First-principles data

crystal & space group & case & measured & theory & remark & result \\
\hline
layered perovskite LiLaNb$_2$O$_7$ & I-4m2 & - & - & LDA & doubtful: it includes the strain energy of another functional's geometry & E$_f$ -3.20 eV/atom \\
trigonal Sc$_3$C$_2$Br & P-3m1 & - & - & PBEsol & - & E$_f$ -0.97 eV/atom \\
K2NiF4-type Ba2RuO4 & I4/mmm & - & - & PBE & - & atomic volume 15.7 Å3/atom \\
orthorhombic Fe$_2$AlO$_4$ & Imma & - & - & PBEsol & not the ground state; doubtful: the run may have ended in a false, metastable or unconverged electronic or spin state & electronic density of states near the Fermi level (within about 0.4 eV) 0.694 states/eV per atom; spin polarization near E$_F$ -59.57 %; largest local magnetic moment (spin contribution) 3.837 μB \\
hcp Rh & - & at 3 GPa & - & r²SCAN & without LO-TO splitting & highest phonon wavenumber at q = 0 (without LO–TO splitting) 253 cm⁻¹ \\
hcp Ru & P6$_3$/mmc & +2% biaxial strain in the (0001) plane, other dimensions held & - & r²SCAN & - & electronic density of states near the Fermi level (within about 0.2 eV) 0.816 states/eV per atom; Fermi-surface average of v$_F$ 6.472 10⁵ m/s \\
SbI$_3$ & - & atomically thin sheet, -0.8% biaxial strain in its plane & - & HSE06@PBE & - & calculated E$_g$ (direct) 2.998 eV \\
ordered ZnS$_{0.25}$Se$_{0.25}$Te$_{0.5}$ & P3m1, #156 & - & - & MACE-MPA-0 (machine-learned potential) & - & atomic volume 25.9 Å3/atom \\
orthorhombic HfZrTi$_2$Si$_4$ & Pmmm & - & - & optB88-vdW & - & electronic density of states near the Fermi level (within about 0.2 eV) 0.535 states/eV per atom \\
rhombohedral AgCuBr$_2$ & R3m & +1.5% uniaxial strain along [0001] & - & PBE & - & atomic volume 27.0 Å3/atom \\
orthorhombic LiH$_2$OBr & Cmcm & - & - & PBEsol+D3 & doubtful & harmonic mean of the directional hole effective masses 1.162 m_0 \\
cuprite-type Ag$_2$O & - & - & highest zone-centre phonon 540 cm⁻¹ (powder, 300 K, far-infrared absorption) & RPBE & without LO-TO splitting & highest phonon wavenumber at q = 0 (without LO–TO splitting) 477 cm⁻¹ \\
trigonal Ge$_3$Si$_2$C & P3m1 & - & - & AM05 & - & E$_f$ 0.41 eV/atom \\
SrBiSe$_2$F & - & atomically thin sheet, on the lattice of SrBiS2F & - & PBEsol & - & electron effective mass m* 0.15 m_0 \\
orthorhombic SnHfO$_4$ & Pnc2 & on the lattice of SnGeO4 & - & HSE06@PBE & - & calculated E$_g$ (direct) 5.587 eV \\
tetragonal Pb$_2$BiTaO$_6$ & P4/mmm & - & - & revPBE & - & electronic density of states near the Fermi level (within about 0.2 eV) 0.150 states/eV per atom \\
rhombohedral Ru$_4$GeSi$_3$ & R3 & -1.5% uniaxial strain along [0001] & - & PBE & - & energy relative to the unstrained structure 3.087 meV atom⁻¹; uniaxial stress σ (positive in tension) -4.791 GPa \\
CrPb2O5 & C2/m & -0.8% uniaxial strain along [100] & CrPb2O5 (C2/m): band gap 2.2 eV (film, spectral photoconductivity) & HSE06 & - & calculated energy gap 2.60 eV \\
orthorhombic In$_3$GaNAs$_3$ & Pmm2 & - & - & MACE-MPA-0 (machine-learned potential) & - & min. optical phonon freq. at Γ (imag. as negative) 39.59 cm⁻¹ \\
spinel Y$_2$CdS$_4$ & Fd-3m & -1.5% biaxial strain in the (001) plane & - & PET-OMat-S (machine-learned potential) & - & energy relative to the unstrained structure 2.623 meV atom⁻¹; average in-plane stress (tensile positive) -1.098 GPa \\
InAlAsSb & R3m & - & - & LDA & - & min. optical phonon freq. at Γ (imag. as negative) 46.32 cm⁻¹ \\
hexagonal Ru$_5$Pt$_3$ & P-6m2 & -2% biaxial strain in the (0001) plane & - & MACE-MPA-0 (machine-learned potential) & - & energy relative to the unstrained structure 24.95 meV atom⁻¹; average in-plane stress (tensile positive) -14.39 GPa \\
zinc-blende GaP & F-43m & - & Poisson's ratio 0.305 (298 K), Vickers hardness 940 kgf/mm², or 9.22 GPa (sphalerite, 50 g load, square pyramid), longitudinal speed of sound 6.33 km/s, transverse speed of sound 3.75 km/s, Debye temperature 450 K (zincblende, 0 K) & PBEsol & - & ν (Hill average) 0.242; hardness (Vickers, empirical estimate) 7.956 GPa; isotropic aggregate V$_P$ 6.104 km s⁻¹; transverse elastic wave velocity in the polycrystal 3.561 km s⁻¹; Debye temperature derived from elastic moduli 432.3 K \\
hexagonal RbPb$_2$PBr$_2$ & P-6m2 & +1% biaxial strain in the (0001) plane & - & PET-MAD-S 1.6 (machine-learned potential) & - & energy relative to the unstrained structure 0.974 meV atom⁻¹; average in-plane stress (tensile positive) 0.477 GPa \\
rutile-type ZnF$_2$ & - & +2.4% biaxial strain in the (001) plane, other dimensions held & - & PBE & - & energy relative to the unstrained structure 6.381 meV atom⁻¹; average in-plane stress (tensile positive) 3.878 GPa \\
HfS2 & Pa-3 & - & - & LDA & - & calculated E$_g$ (direct) 0.349 eV \\
zinc-blende InSb & F-43m & - & volume 33.98 Å³/atom (diffraction) & PBE & - & atomic volume 36.6 Å3/atom \\
PbHg2Zn2S5 & Imm2 & on the lattice of CdHg2Zn2S5 & - & PBEsol & - & calculated energy gap 1.42 eV \\
tetragonal BaAl$_2$ZrO$_6$ & P4/mmm & - & - & LDA & doubtful: it includes the strain energy of another functional's geometry & E$_f$ -3.26 eV/atom \\
RbPb2I5 & I4/mcm & at 4 GPa & - & PBEsol+D3 & doubtful & harmonic mean of the directional hole effective masses 0.682 m_0 \\
tetragonal Ba$_2$FeNbO$_6$ & P4/mmm & +2.4% biaxial strain in the (001) plane & - & vdW-DF-C09 & - & electronic density of states near the Fermi level (within about 0.2 eV) 0.281 states/eV per atom; spin polarization near E$_F$ -34.06 %; largest local magnetic moment (spin contribution) 3.348 μB \\
orthorhombic AuAg$_2$Sn$_2$ & Aea2 & - & - & PBEsol & - & E$_f$ 0.04 eV/atom \\